DFT results

crystal	space group	system	expt.	functional	remark	result
KNaEuNbO5	P4/nmm	-	-	PBEsol+SOC	doubtful	largest on-site spin moment 5.975 μB; maximum absolute site-resolved orbital moment m_orb 0.835 μB
MgSnCoF6	P312	(11-20) surface, 5.3 Å film	-	r²SCAN+rVV10	-	largest on-site spin moment 2.610 μB
CaV2O5	Pmmn	-	-	AK13	not the ground state	largest on-site spin moment 1.079 μB
stannite copper manganese tin selenide	-	-	-	HSE06	-	largest on-site spin moment 4.510 μB
CoAs2O6	P-31m	-	ordered moment 2.66 μB (for Co, low-temperature neutron powder diffraction)	EV93	not the ground state	largest on-site spin moment 2.691 μB
IrNi2AgO6	R3	-	-	HSE06	doubtful	largest on-site spin moment 1.611 μB
V5S8	C2/m	-	ordered moment 1.5 μB (for V, neutron diffraction)	HSE12s	-	largest on-site spin moment 1.958 μB
MnSn4Te5	I4	-	-	r2SCAN	not the ground state	largest on-site spin moment 4.355 μB
KUF6	R-3	(11-20) surface, 7.7 Å film	-	r2SCAN	-	largest on-site spin moment 0.860 μB
K6Fe2O5	Cm	-	-	TPSS	-	largest on-site spin moment 3.280 μB
MnSb2S4	P-1	-	-	MS2	not the ground state	largest on-site spin moment 4.361 μB
La2ScFeO6	P-1	-	-	PBEsol	not the ground state	largest on-site spin moment 3.885 μB
MnBiNbO5	P1	-	-	BEEF-vdW	-	largest on-site spin moment 4.475 μB
copper(II) hexafluorozirconate	C2/m	(1 0 0) facet, film 8.6 angstroms in thickness	-	r2SCAN	-	largest on-site spin moment 0.812 μB
Rb2NaErF6	Fm-3m	-	-	TASK	-	largest on-site spin moment 2.829 μB
NbVSn2S6Se2	Cm	-	-	HSE06	-	largest on-site spin moment 1.770 μB